compound, symmetry, case, lab value, functional, remark, result
Na3HF2, "Immm, orthorhombic", +0.8% uniaxial strain parallel to [001], -, evGW0@r2SCAN, -, calculated smallest direct gap 9.648 eV
InAl3P3As, Pmm2, on the lattice of GaAl3P3As, -, TASK, -, calculated smallest direct gap 2.367 eV
CaWO4, "P2/c, monoclinic", -0.8% (100) biaxial strain, -, DD-RSH-CAM, -, calculated smallest direct gap 6.699 eV
SnZn4Se5, "I-4m2, tetragonal", -, -, TPSSh, -, calculated smallest direct gap 1.599 eV
SrNiSeO6, "P312, trigonal", under an applied pressure of 2 GPa, -, HSE, -, calculated smallest direct gap 3.155 eV
Cd3Hg2S4Te, "Imm2, orthorhombic", -3% (100) biaxial strain, -, GW (G0W0@r2SCAN), -, calculated smallest direct gap 0.679 eV
Rb4HClBr2, "P2/m, monoclinic", "-3% [001] uniaxial strain, lateral dimensions fixed", -, HSE, -, "calculated smallest direct gap 4.796 eV; energy relative to the unstrained cell 2.435 meV/atom; uniaxial stress, positive in tension -0.709 GPa"
H5NCl2, "Imm2, orthorhombic", under an applied pressure of 8 GPa, -, r2SCAN+D3(BJ), -, calculated smallest direct gap 6.927 eV
Ba3Sc2Cu2O5S2, I4/mmm, -, "band gap = 3.24 eV (powder, diffuse reflectance)", LDA, -, calculated smallest direct gap 1.576 eV
GeSi3, P-4m2, -0.75% biaxial strain in the (001) plane, -, GGA-PBEsol, -, calculated smallest direct gap 0.535 eV
Hf2N2Te, "Immm, orthorhombic", -, -, TASK, -, calculated smallest direct gap 1.577 eV
PtSeSO8, "Cm, monoclinic", -0.8% (010) biaxial strain, -, HISS, -, calculated smallest direct gap 4.683 eV
Sc4In3GaO12, "P-1, triclinic", -, -, GGA-PBEsol, -, calculated smallest direct gap 3.084 eV
MgZrN2, "R-3m, rhombohedral", -2% (0001) biaxial strain, -, r2SCAN+rVV10, -, calculated smallest direct gap 2.236 eV
MgZn3Se2Te2, "P3m1, trigonal", "(0001) biaxial strain, ε∥ = -3.6%, ε⊥ = 0", -, HSE, -, "calculated smallest direct gap 1.710 eV; energy relative to the unstrained cell 26.94 meV/atom; mean in-plane stress, positive in tension -4.787 GPa"
AgGaS2, "I-42d, tetragonal", constrained to the AgInS2 lattice, "unstrained AgGaS2 (chalcopyrite, I-42d): band gap = 2.68 eV", HSE, -, calculated smallest direct gap 1.884 eV
wurtz-stannite Ag2CdSiS4, -, -1.2% (010) biaxial strain, "unstrained Ag2CdSiS4 (Pmn21): band gap = 2.56 eV (powder, diffuse reflectance)", DD-PBE0, -, calculated smallest direct gap 2.359 eV
AlB2PAs2, Imm2, +3.6% uniaxial strain along [010], -, HSE, -, "calculated smallest direct gap 1.753 eV; energy relative to the unstrained cell 13.90 meV/atom; uniaxial stress, positive in tension 7.801 GPa"
LaLuCu2O2Se2, "P4mm, tetragonal", +1% (100) biaxial strain, -, GGA-PBEsol, -, calculated smallest direct gap 0.960 eV
BiVO4, "I4_1/amd, tetragonal", constrained to the YVO4 lattice, -, HSE, -, calculated smallest direct gap 3.299 eV
La4O4TeS, Cmmm, -, -, r2SCAN+rVV10, -, calculated smallest direct gap 2.846 eV
Cu2GaAlTe4, I-4, -, "Cu2GaAlTe4 (alloy, I-42d): band gap = 1.45 eV (nanostructure)", DD-RSH-CAM+SOC, -, calculated smallest direct gap 1.655 eV
YSc2In2N5, "Cm, monoclinic", +1.5% (001) biaxial strain, -, r²SCAN, -, calculated smallest direct gap 1.724 eV
AgCuZnGeTe4, "I-4, tetragonal", -, -, HSE12s, doubtful, calculated smallest direct gap 0.532 eV
Ga2O3, "R-3, rhombohedral", -, "Ga2O3 (β, C2/m): smallest direct gap = 4.9 eV (ARPES)", evGW@r2SCAN, -, calculated smallest direct gap 5.722 eV
CsNa2BiBr6, "R3, rhombohedral", -1.2% (0001) biaxial strain, -, WC, -, calculated smallest direct gap 3.539 eV
AlGa2P2Sb, "Cm, monoclinic", -2% (100) biaxial strain, -, TPSSh, -, calculated smallest direct gap 1.110 eV
Cs2AuH, "R-3m, rhombohedral", -, -, DD-PBE0, -, calculated smallest direct gap 3.516 eV
Re4S4Te3Se, "R3m, rhombohedral", "(0001) biaxial strain, ε∥ = +1%, ε⊥ = 0", -, rMS-RPBEl, doubtful: the gap is so narrow that the bands may be crossed or inverted, calculated smallest direct gap 0.634 eV
Cs2SrI3Cl, Immm, -, -, HSE, -, calculated smallest direct gap 4.935 eV
zincblende GaSb, -, "+1.2% shear, axes [001] and [110]", "unstrained GaSb (zincblende, F-43m): band gap = 0.67 eV (300 K)", PBE0, -, calculated smallest direct gap 1.411 eV; energy relative to the unstrained cell 0.588 meV/atom; shear stress 0.553 GPa
ScAgTe2, "P-42_1m, tetragonal", -, -, DD-r2SCANH, -, calculated smallest direct gap 1.000 eV